Q: What does r2SCAN give for WPd$_2$ (Immm, no. 71)?
A: The real permittivity ε′ at 633 nm is 4.2 and the imaginary part of the dielectric function at 633 nm is 28.

Task: estimate the r2SCAN+U+rVV10 result for CrF3 (R-3).
Answer: heat of formation -2.9 eV/atom
When CrF3 (R-3c) is measured, the formation enthalpy is -277 kcal/mol (298 K).

Task: estimate the r2SCAN+rVV10 result for γ-GaSe (R3m, no. 160).
Answer: hole eff. mass (ab plane) 1.6 mₑ and hole effective mass along the c axis 0.15 mₑ
Experiment gives GaSe (phase not stated) a hole mass of 0.8 m_e (in the basal plane) and a hole mass of 0.2 m_e (along c).

Task: estimate the r2SCAN+rVV10 result for Mn$_2$PdTe$_6$ (P$\bar{3}$1m, no. 162).
Answer: Mn local moment 3.66 μB, Pd local moment 0.03 μB and Te local moment -0.13 μB

Q: What does r2SCAN+rVV10 shifted to the HSE06 gap give for C18H28N4O2S2Si (P-1)?
A: The refractive index at 589 nm at 33° to the c axis is 1.66, the 589 nm refractive index along an indicatrix axis inclined at 25° to a is 1.79 and the refractive index at 589 nm for light polarized at 42° to b is 1.89.

Task: estimate the r2SCAN result for Mg2AgGa2Al2 (C2/m).
Answer: C11 60.5 GPa, C12 53.3 GPa, C13 57.7 GPa, C22 109 GPa, C23 41.5 GPa and C33 96.5 GPa

Task: estimate the r2SCAN result for K$_2$NaAg$_3$(CN)$_6$ (P$\bar{3}$1m, no. 162).
Answer: atomic volume 20 Å³/atom
Experiment gives it a volume of 20.51 Å³/atom (diffraction).

Task: estimate the r2SCAN result for Sr$_2$MgAg (Amm2, no. 38).
Answer: NN Mg–Ag separation 2.82 Å, NN Sr–Mg separation 3.48 Å and NN Sr–Ag separation 3.52 Å

Task: estimate the r2SCAN result for Nd$_4$GeO$_8$ (Pnma, no. 62).
Answer: hole effective mass along the c axis 0.85 mₑ and hole effective mass along the b axis 7.6 mₑ

Q: What does r2SCAN give for SrPtAs (P$\bar{6}$m2, no. 187)?
A: The ρ × λ (worst axis) is 43.3 ×10⁻¹⁶ Ω m².

Task: estimate the r2SCAN result for Mg$_{16}$GaAl$_{12}$ (R3m, no. 160).
Answer: average Bader charge of Mg 1.38 e, average Bader charge of Ga -0.92 e and average Bader charge of Al -1.77 e

Q: What does r2SCAN+rVV10 give for Au$_2$Bi$_2$Sb (R$\bar{3}$m, no. 166)?
A: The average Bader charge of Au is -0.59 e, the average Bader charge of Bi is 0.34 e and the average Bader charge of Sb is 0.51 e.

Q: What does r2SCAN give for Rb4AgCu3F12 (I4/mmm)?
A: The energy offset ΔE to the next same-spin valence band is 0.09 eV.

Task: estimate the r2SCAN result for Sr$_2$GaTiO$_6$ (Fm$\bar{3}$m, no. 225).
Answer: NN Ti–O separation 1.94 Å, NN Ga–O separation 1.96 Å and NN Sr–O separation 2.76 Å

Q: What does r2SCAN give for MgPd$_4$In$_3$ (I4/mmm, no. 139)?
A: The reflectance (λ = 450 nm) is 35 %, the reflectance (λ = 550 nm) is 41 %, the reflectance (λ = 633 nm) is 74 % and the reflectance (λ = 650 nm) is 79 %.

Q: What does r2SCAN + SOC give for Ta$_3$FeRu$_2$ (Cmmm, no. 65)?
A: The Fe orbital moment for magnetization along the b axis is 0.081 μB, the Ru orbital moment for magnetization along the b axis is 0.003 μB, the Fe orbital magnetic moment (spin quantization axis along a) is 0.079 μB and the Ru orbital magnetic moment (spin quantization axis along a) is 0.004 μB.

Task: estimate the r2SCAN result for PdCu$_6$Ag (P4/mmm, no. 123).
Answer: average Bader charge of Pd -0.41 e, average Bader charge of Cu 0.10 e and average Bader charge of Ag -0.17 e

Task: estimate the r2SCAN result for La$_4$Pt$_7$ (C222, no. 21).
Answer: imaginary part of the interband dielectric function at 0.5 eV 59, imaginary part of the interband dielectric function at 0.75 eV 33, imaginary part of the interband dielectric function at 1 eV 28, imaginary part of the interband dielectric function at 1.25 eV 20, imaginary part of the interband dielectric function at 1.5 eV 17 and imaginary part of the interband dielectric function at 2 eV 13

Task: estimate the r2SCAN+rVV10 result for ordered Mg$_{0.25}$Hg$_{0.75}$Te (I$\bar{4}$2m, no. 121).
Answer: compression modulus 42 GPa

Task: estimate the r2SCAN+rVV10 result for ordered K$_{0.4}$Na$_{0.6}$I (C2/m, no. 12).
Answer: average Bader charge of K 0.84 e, average Bader charge of Na 0.86 e and average Bader charge of I -0.85 e

Task: estimate the r2SCAN+rVV10 result for FrLaMnSe$_3$ (Cmcm, no. 63).
Answer: electron density-of-states effective mass 3.0 mₑ, N$_c$ at 300 K 1.3e+20 cm⁻³, E(next same-spin CB) − E(lowest CB) 0.08 eV, valence-band hole effective mass 3.1 mₑ, m$_h$* (DOS) 4.8 mₑ and valence band effective density of states N$_v$ at 300 K 2.6e+20 cm⁻³

Q: What does r2SCAN+rVV10 give for AgAuSn$_2$Se$_4$ (Fmm2, no. 42)?
A: The atomic volume is 27 Å³/atom.

Task: estimate the r2SCAN result for Ti4RhN2 (Cmcm).
Answer: real permittivity ε′ at 633 nm -3.5 and imaginary part of the dielectric function at 633 nm 20

Task: estimate the r2SCAN+rVV10 result for Cs2Zn3S4 (Ibam).
Answer: effective electron mass in the a direction 0.37 mₑ, conduction-band effective mass along b 0.37 mₑ and electron m* (∥ c) 0.38 mₑ